First-principles data

| Formula | Space group | System | observed | Theory | Calculated VBM–CBM gap [eV] |
|---|---|---|---|---|---|
| ordered Sn0.5Si0.5O2 | F-43m, no. 216 | - | - | GW (G0W0 from LDA) | 5.99 |
| Be3Cd3S5Se | P3m1, no. 156 | uniaxial [0001] strain of +1% | - | r2SCAN | 2.02 |
| rhombohedral GeTe | - | - | optical gap 0.8 eV (crystalline, approximate absorption edge, probably Burstein-shifted above the true gap) | HSE06@PBE | 0.65 |
| brownmillerite In2Ba2O5 | - | - | optical gap 2.94 eV (at an unstated temperature, by diffuse reflectance spectroscopy, on a polycrystal) | HSE06@PBE | 2.28 |